Simulation summary

GGA-PBEsol run on Y2AuZn7 in P-4m2 finished: density of states within about 0.4 eV of the Fermi energy = 0.518 states/eV per atom
r²SCAN+rVV10 run on PtPdTe₂Se₂ in P2₁/c, P(Se), 1 in 8 (remark: doubtful) finished: ΔE_sub = 0.15 eV
optB88-vdW run on NaOsOCl₄ in C2/m finished: calculated energy band gap = 0.00 eV
DD-RSH-CAM run on cubic Hf3N4 in I-43d, Ba substituting for Hf, 1 in 12 finished: calculated largest spacing between adjacent energy levels near the Fermi level = 2.332 eV, calculated E_LUMO − E_HOMO = 2.332 eV; vs measured: undoped Hf3N4 (I-43d): band gap 2.05 eV (soft X-ray absorption and emission spectroscopy)